Calculated properties

When rhombohedral LaGaO3 in R-3c (+3.6% uniaxial strain along [1-100], other dimensions held) is calculated with DFT-PBEsol, the lowest Γ-point phonon frequency excluding acoustic modes (imaginary reported as negative) is 37.83 1/cm, the ε_∞ (isotropic average) is 5.160 and the n_∞ (orientational average) is 2.272. When NiSn in Pm-3m is calculated with DFT (r2SCAN), the average volume per atom is 15.8 Å³ per atom. In experiments on NiSn (P63/mmc), the volume is 18.18 Å³/atom (diffraction). When SnHfSe4 in P2/m is calculated with DFT-PBEsol, the average DOS within approximately ±0.2 eV of the Fermi level is 0.252 states/eV per atom. When B3P2N in P3m1 is calculated with MGGAC, the effective mass of electrons is 0.52 m_e.